DFT results

PBE+rVV10L run on GaAlBi2 (R3m) finished: volume = 32.8 Å3/atom
PET-OMat-S (machine-learned potential) run on Pb3C2Ge (I-4m2) finished: Hill-averaged shear modulus G_H = 26.42 GPa, Hill-averaged Young's modulus = 68.75 GPa, single-crystal elastic constant C11 = 92.22 GPa, single-crystal elastic constant C12 = 36.61 GPa, single-crystal elastic constant C13 = 45.92 GPa, single-crystal elastic constant C33 = 78.02 GPa
r²SCAN+D3(BJ) run on lanthanum aluminum germanide (I41md) finished: calculated band gap = 0.00 eV; vs measured: band gap 0 eV (body-centred tetragonal, LaPtSi type, metallic, no gap)
PBE+D3(BJ) run on Pb3Ge2Si (P3m1), at 1.5 GPa finished: N(E) within ~0.2 eV of E_F = 0.138 states/eV per atom
DFT-LDA run on Cs2Sn2Br3I3 (Pmmm), (001) in-plane biaxial strain of +1.5%, no out-of-plane cell relaxation finished: mean in-plane stress σ_∥ (positive = tensile) = 0.724 GPa
MACE-MPA-0 (machine-learned potential) run on Pt2GeSi (Pmc21), (001) plane strained biaxially by -2% finished: volume = 15.7 Å3/atom
MACE-MPA-0+D3(BJ) (machine-learned potential) run on Cs2RbI3 (I4/mmm), -1.5% uniaxial strain along [001] (remark: without LO-TO splitting) finished: highest-frequency Γ mode without LO–TO splitting = 84 1/cm
DFT-LDA run on Sr2InVO6 (Fm-3m) finished: ΔE_f = -2.88 eV per atom
DFT (PBE) run on ZrSi5N8 (Pm) finished: shortest Si–neighbor distance in the first coordination shell = 1.693 Å, maximum distance from Si to its first-shell neighbors = 1.830 Å
MACE-MPA-0 (machine-learned potential) run on HfNbO4 (I41/a) finished: min. optical phonon freq. at Γ (imag. as negative) = 34.27 1/cm
DFT (PBE) run on indium monoselenide, two-dimensional (2D) nanosheet, uniaxial strain ε_xx = +4%, x ∥ shortest lattice vector finished: E_vac − E_VBM = 5.37 eV
PET-MAD-S 1.6 (machine-learned potential) run on In4Al4P4Sb3As (R3m), (0001) plane strained biaxially by +1% (remark: without LO-TO splitting) finished: highest-frequency Γ mode without LO–TO splitting = 411 1/cm
PET-MAD-S 1.6 (machine-learned potential) run on TaHf2C3 (Immm) (remark: without LO-TO splitting) finished: highest-frequency Γ mode without LO–TO splitting = 608 1/cm
DFT (PBE) run on MgCNi3 (Pm-3m) finished: ΔE_f = -0.17 eV per atom
DFT (PBE) run on PdRuOs4 (Cmme) finished: N(E) within ~0.4 eV of E_F = 1.421 states/eV per atom, spin polarization around the Fermi energy = 3.67 %, largest atomic spin magnetic moment = 0.644 μ_B
r2SCAN meta-GGA run on TaVF (Cm), (001) plane strained biaxially by +3% finished: N(E) within ~0.2 eV of E_F = 0.603 states/eV per atom, Fermi-surface average of v_F = 3.498 10⁵ m/s